Formula, Symmetry, System, measured, Theory, Result
CoGeO3 (cobalt metagermanate), "R32, #155", ISPIN = 1, -, BEEF-vdW, DOS near E_F (about ±0.4 eV) 0.752 states/eV per atom
HfZr3Co4Pt4In4, P-43m, spins parallel, -, WC, DOS near E_F (about ±0.4 eV) 0.682 states/eV per atom; spin polarisation in the vicinity of the Fermi level -19.28 %; highest spin magnetic moment among all atomic sites 1.179 μ_B
Fe2Pd9Bi intermetallic, "I4/mmm, #139", "I4/mmm chemical order, 56% hetero-pairs", -, DFT (PBEsol), DOS near E_F (about ±0.4 eV) 0.924 states/eV per atom; spin polarisation in the vicinity of the Fermi level -44.57 %; highest spin magnetic moment among all atomic sites 3.401 μ_B; E − E(P4/mmm ordering) 10.32 meV/atom
Zr4NO, "I4_1md, #109", -, -, DFT (PBEsol), DOS near E_F (about ±0.4 eV) 0.492 states/eV per atom
Mg4Pd3Cu intermetallic, "Cmmm, #65", -, -, DFT (PBEsol), DOS near E_F (about ±0.4 eV) 0.353 states/eV per atom; E − E(I4/mmm ordering) -0.364 meV/atom
Ta3AgAu2Zn6 intermetallic, "Cmmm, #65", -, -, rMS-RPBEl, DOS near E_F (about ±0.4 eV) 0.369 states/eV per atom
Nb2SSeTe2, P3m1, +1% biaxial strain in the (0001) plane, -, r2SCAN+rVV10, DOS near E_F (about ±0.4 eV) 0.727 states/eV per atom; energy relative to the unstrained structure 2.704 meV/atom; average in-plane stress (σ_xx + σ_yy)/2 (tensile > 0) 1.657 GPa
titanium nickel zinc germanide TiNi4Zn2Ge, "P4/mmm, #123", "P4/mmm chemical order, 67% hetero-pairs", -, HSE06 hybrid DFT, DOS near E_F (about ±0.4 eV) 0.375 states/eV per atom
hafnium zirconium niobium oxide Hf2ZrNbO8, "P-42m, #111", -, -, r2SCAN meta-GGA, DOS near E_F (about ±0.4 eV) 0.405 states/eV per atom
chromium boride Cr5B3, "I4/mcm, #140", -, -, DFT (PBEsol), DOS near E_F (about ±0.4 eV) 0.797 states/eV per atom
Sc2Hf3Fe intermetallic, "P6_3/mmc, #194", -, -, DFT (PBEsol), DOS near E_F (about ±0.4 eV) 1.454 states/eV per atom; elastic modulus C11 152.7 GPa; elastic modulus C12 67.22 GPa; elastic modulus C13 65.80 GPa; elastic modulus C33 153.6 GPa; elastic modulus C44 -0.78 GPa
uranium palladium arsenide UPdAs2, "P4/nmm, #129", -, "ordered moment = 1.69 μB (for U, 8.7 K, neutron diffraction)", BLYP, DOS near E_F (about ±0.4 eV) 1.355 states/eV per atom; highest spin magnetic moment among all atomic sites 1.455 μ_B